First-principles data

Within PBE, rhombohedral ordered Sc0.75Al0.25N [R-3m] (-0.5% uniaxial deformation along [11-20]) (remark: doubtful: the gap is so narrow that the bands may be inverted) is found to have a reciprocal of the direction-averaged inverse hole effective mass of 0.408 m_0.
monoclinic Y2AlBN4 [Cm] (10 GPa) was studied in PBE, where its average volume per atom equals 12 Å3/atom.
Within PBEsol, cubic ordered PbHf0.5Zr0.5O3 [Fm-3m] is found to have a ρ of 9.228 g/cm^3, a mean NN distance of 2.228 angstrom, a unit cell dimension a of 8.250 angstrom and an average nearest-neighbor distance at the 6-coordinate Zr site of 2.072 angstrom.
tetragonal Sr2ZrSnO6 [P4/mmm] was studied in PBE, where its average volume per atom equals 14 Å3/atom.
MgCdZn2O4 [Cm] (+1% biaxial strain in the (001) plane) was studied in PBE+D4, where its CBM effective mass equals 0.15 m_0.
Within PET-OMat-S (machine-learned potential), HfPtSi [Pnma] is found to have an average volume per atom of 16 Å3/atom. In experiments on HfPtSi (Pnma), the volume is 15.91 Å³/atom (diffraction).
NbO2 [R3m] was studied in PBE+D3(BJ), where its density of states within about 0.2 eV of the Fermi energy equals 0.774 states/eV per atom, its ⟨vF⟩ equals 2.237 10⁵ m/s, its Drude plasma energy ħω_p averaged over directions equals 3.241 eV, its Drude ħω_p (ab-plane component) equals 3.956 eV, its ωp ∥ c equals 0.459 eV and its ρ0λ averaged over transport directions equals 11.36 10⁻¹⁶ Ω m².
Within PBE, orthorhombic silicon carbide [Pmma] is found to have a density of states within about 0.2 eV of the Fermi energy of 0.238 states/eV per atom and a ⟨vF⟩ of 7.394 10⁵ m/s.
Zr2GeSiS2 [P-4m2] was studied in PBEsol (remark: doubtful), where its C44 equals 84.66 GPa, its VRH Poisson's ratio equals 0.220, its vL (polycrystal) equals 6.779 km/s, its polycrystalline transverse sound velocity equals 4.060 km/s and its Debye characteristic temperature from elastic data equals 521.4 K.
monoclinic CdZnSiTe4 [C2] was studied in GLLB-SC, where its calculated electronic band gap equals 2.4 eV.
cubic thallium bromide [Pm-3m] (with the lattice vectors of TlI) was studied in PW91, where its CBM effective mass equals 0.23 m_0. Measurements on unstrained TlBr (Pm-3m) find an electron mass of 0.52 m_e (polaron mass, low temperature, cyclotron resonance).
PtNi2 [I4/mmm] (on the lattice of FeNi2) was studied in LAK, where its density of states within about 0.2 eV of the Fermi energy equals 0.950 states/eV per atom, its ⟨vF⟩ equals 4.074 10⁵ m/s, its spin polarization around the Fermi energy equals -70.55 % and its maximum local spin moment equals 0.808 Bohr magnetons.
Within r²SCAN, trigonal SnMoS4 [P3m1] (remark: doubtful: it includes the strain energy of another functional's geometry) is found to have an enthalpy of formation of -0.5 eV/atom.
C54 TiSi2 [Fddd] (+0.75% uniaxial strain along [100]) was studied in optB88-vdW, where its density of states within about 0.2 eV of the Fermi energy equals 0.372 states/eV per atom, its strain energy per atom equals 0.544 meV/atom and its longitudinal stress in uniaxial tension (+) or compression (−) equals 1.745 GPa.
Mg3Cd5 [P3m1] (-1.5% uniaxial strain along [1-100]) was studied in PBEsol, where its mean lateral strain ε_lat equals 0.664 %.
chalcostibite copper antimony disulfide (under biaxial strain of -0.8% in the (001) plane) was studied in MACE-MPA-0+D3(BJ) (machine-learned potential), where its strain energy per atom equals 0.650 meV/atom and its ⟨σ∥⟩ (tension positive) equals -0.653 GPa.